{"compound": "trigonal AcBi₂Li₃", "space_group": "No. 164", "method": "HSE", "lattice constant a [Å]": 4.781, "lattice constant c [Å]": 7.782, "density [g/cm³]": 7.177, "mean distance to the nearest neighbour [Å]": 2.975, "shortest distance between two atoms [Å]": 2.860}
{"compound": "hexagonal GaInS₃", "space_group": "No. 169", "system": "Zn_Ga defect, sublattice concentration 1/6", "method": "r²SCAN", "lattice constant a [Å]": 6.743, "lattice constant c [Å]": 18.12, "mean distance from the doped site to its 4 nearest neighbours [Å]": 2.324, "change in volume per atom [%]": -0.512}
{"compound": "monoclinic Ga₅HfMn₂", "space_group": "No. 12", "system": "Zr_Hf defect, sublattice concentration 1/4", "method": "r²SCAN", "lattice constant a [Å]": 5.570, "lattice constant b [Å]": 5.569, "lattice constant c [Å]": 8.351, "mean distance from the doped site to its 12 nearest neighbours [Å]": 2.884, "change in volume per atom [%]": 0.310}
{"compound": "orthorhombic AsInO₄", "space_group": "No. 63", "method": "r²SCAN", "lattice constant a [Å]": 5.587, "lattice constant b [Å]": 8.201, "lattice constant c [Å]": 6.863}
{"compound": "tetragonal IrRh₂Ta₃", "space_group": "No. 123", "method": "r²SCAN", "lattice constant a [Å]": 2.862, "lattice constant c [Å]": 11.49}
{"compound": "orthorhombic NbO₄V", "space_group": "No. 51", "system": "Co_V defect, sublattice concentration 1/4", "method": "r²SCAN", "lattice constant a [Å]": 3.911, "lattice constant b [Å]": 6.172, "lattice constant c [Å]": 8.838, "mean distance from the doped site to its 5 nearest neighbours [Å]": 1.977, "change in volume per atom [%]": -0.620}
{"compound": "ramsdellite-type O₂Ti", "system": "Ir_Ti defect, sublattice concentration 1/8", "method": "HSE", "lattice constant a [Å]": 9.472, "lattice constant b [Å]": 2.968, "lattice constant c [Å]": 4.871, "mean distance from the doped site to its 6 nearest neighbours [Å]": 1.995, "change in volume per atom [%]": 0.485}
{"compound": "Sr6MgAg", "space_group": "I4/mmm", "method": "r²SCAN", "lattice constant a [Å]": 5.818, "lattice constant c [Å]": 21.01, "density [g/cm³]": 3.072, "mean distance to the nearest neighbour [Å]": 3.667, "shortest distance between two atoms [Å]": 3.517}
{"compound": "YLu2ScO6", "space_group": "R3", "system": "S substituting for O (site 1 of 2), 1 in 24", "method": "HSE", "lattice constant a [Å]": 5.636, "lattice constant c [Å]": 14.89, "mean distance from the doped site to its 4 nearest neighbours [Å]": 2.514, "change in volume per atom [%]": 2.447}
{"compound": "tetragonal Al₅Ni₂Pt₂Rh", "space_group": "No. 123", "method": "r²SCAN", "lattice constant a [Å]": 2.945, "lattice constant c [Å]": 15.13, "density [g/cm³]": 9.431, "mean distance to the nearest neighbour [Å]": 2.553, "shortest distance between two atoms [Å]": 2.500}
{"compound": "cubic MnMoNbTa", "space_group": "No. 216", "method": "r²SCAN", "lattice constant a [Å]": 6.279}
{"compound": "Rb2MgMnF6", "space_group": "P4/mmm", "system": "Ca substituting for Mg, 1 in 4", "method": "r²SCAN", "remark": "not the ground state", "lattice constant a [Å]": 5.928, "lattice constant c [Å]": 4.195, "mean distance from the doped site to its 6 nearest neighbours [Å]": 2.211, "change in volume per atom [%]": 3.483}
{"compound": "Pd12Sn3Bi", "space_group": "P4/mmm", "method": "r²SCAN", "lattice constant a [Å]": 4.028, "lattice constant c [Å]": 16.09}
{"compound": "Pb3SnSe2Te2", "space_group": "P1", "system": "Bi substituting for Te (next to 4 Pb and 2 Sn), 1 in 8", "method": "GGA-PBEsol", "lattice constant a [Å]": 4.403, "lattice constant b [Å]": 7.609, "lattice constant c [Å]": 7.655, "mean distance from the doped site to its 6 nearest neighbours [Å]": 3.145, "change in volume per atom [%]": -0.426}
{"compound": "triclinic Al₃As₆GaIn₂", "space_group": "No. 1", "system": "Tl_Ga defect, sublattice concentration 1/4", "method": "r²SCAN", "lattice constant a [Å]": 4.124, "lattice constant b [Å]": 8.257, "lattice constant c [Å]": 9.228, "mean distance from the doped site to its 4 nearest neighbours [Å]": 2.677, "change in volume per atom [%]": 1.159}
{"compound": "orthorhombic AuBaS₃Sc", "space_group": "No. 63", "method": "GGA-PBEsol", "lattice constant a [Å]": 3.937, "lattice constant b [Å]": 13.43, "lattice constant c [Å]": 9.885}
{"compound": "monoclinic AsFO", "space_group": "No. 4", "system": "Se_O defect, 8.33% Se substitution", "method": "rVV10", "lattice constant a [Å]": 4.084, "lattice constant b [Å]": 4.579, "lattice constant c [Å]": 5.528, "mean distance from the doped site to its 2 nearest neighbours [Å]": 2.457, "change in volume per atom [%]": 3.705}
{"compound": "rhombohedral Cd₄MgTe₅", "space_group": "No. 160", "system": "Br_Te defect (site 4 of 5), sublattice concentration 1/20", "method": "r²SCAN", "lattice constant a [Å]": 4.642, "lattice constant c [Å]": 56.59, "mean distance from the doped site to its 4 nearest neighbours [Å]": 2.921, "change in volume per atom [%]": 0.686}
{"compound": "HgTe", "space_group": "F-43m", "system": "I substituting for Te, 25% I", "method": "r²SCAN", "lattice constant a [Å]": 6.753, "mean distance from the doped site to its 4 nearest neighbours [Å]": 3.166, "change in volume per atom [%]": 8.419}
{"compound": "monoclinic RuSe₈Ta₃", "space_group": "No. 8", "method": "r2SCAN+rVV10", "lattice constant a [Å]": 6.804, "lattice constant b [Å]": 25.48, "lattice constant c [Å]": 3.457}
{"compound": "tetragonal Cu₅Pt₂Rh", "space_group": "No. 139", "method": "r²SCAN", "lattice constant a [Å]": 5.381, "lattice constant c [Å]": 7.098}
{"compound": "trigonal BaHfO₈V₂", "space_group": "No. 164", "system": "W_V defect, sublattice concentration 1/6", "method": "r²SCAN", "lattice constant a [Å]": 5.664, "lattice constant c [Å]": 7.298, "mean distance from the doped site to its 4 nearest neighbours [Å]": 1.776, "change in volume per atom [%]": 1.876}
{"compound": "cubic Mo₁₃Nb₃", "space_group": "No. 221", "system": "Re_Mo defect (site 3 of 4), sublattice concentration 1/26", "method": "r²SCAN", "lattice constant a [Å]": 6.345, "mean distance from the doped site to its 8 nearest neighbours [Å]": 2.734, "change in volume per atom [%]": -0.200}
{"compound": "cubic O₆RuSr₂Ti", "space_group": "No. 225", "method": "r²SCAN", "lattice constant a [Å]": 7.832}
{"compound": "CrCu₂S₄", "system": "2D sheet", "method": "GGA-PBEsol", "lattice constant a [Å]": 5.189, "height between the outermost atoms [Å]": 2.556}
{"compound": "tetragonal AsS₄Sc", "space_group": "No. 82", "method": "HSE", "lattice constant a [Å]": 6.140, "lattice constant c [Å]": 8.675, "density [g/cm³]": 2.520, "mean distance to the nearest neighbour [Å]": 2.220, "mean distance from Sc to its 4 nearest neighbours [Å]": 2.481}
{"compound": "AgCuAl2Te4", "space_group": "I-42m", "system": "Ge substituting for Al, 1 in 8", "method": "r²SCAN", "lattice constant a [Å]": 6.126, "lattice constant c [Å]": 12.45, "mean distance from the doped site to its 4 nearest neighbours [Å]": 2.767, "change in volume per atom [%]": 0.796}
{"compound": "NaCl-type OPr", "method": "GGA-PBEsol", "lattice constant a [Å]": 4.911, "expt.": "a = 5.031 Å (rock salt, phase prepared at high pressure)"}
{"compound": "hexagonal Au₂Nb", "space_group": "No. 191", "system": "Co_Nb defect, sublattice concentration 1/9", "method": "r²SCAN", "lattice constant a [Å]": 4.655, "lattice constant c [Å]": 2.740, "mean distance from the doped site to its 14 nearest neighbours [Å]": 2.979, "change in volume per atom [%]": -0.363}
{"compound": "V2CSn MAX phase", "space_group": "P63/mmc", "method": "r²SCAN", "lattice constant a [Å]": 3.116, "lattice constant c [Å]": 12.83, "density [g/cm³]": 7.157, "mean distance to the nearest neighbour [Å]": 2.251, "shortest distance between two atoms [Å]": 2.044, "expt.": "a = 2.979, c = 13.444 Å"}
{"compound": "trigonal Ni₃Pt₂Sn₄", "space_group": "No. 156", "method": "r²SCAN", "lattice constant a [Å]": 4.166, "lattice constant c [Å]": 10.44}
{"compound": "chalcopyrite AlCuS₂", "system": "Li_Cu defect, sublattice concentration 1/10", "method": "HSE", "lattice constant a [Å]": 5.356, "lattice constant c [Å]": 10.46, "mean distance from the doped site to its 4 nearest neighbours [Å]": 2.382, "change in volume per atom [%]": 0.433}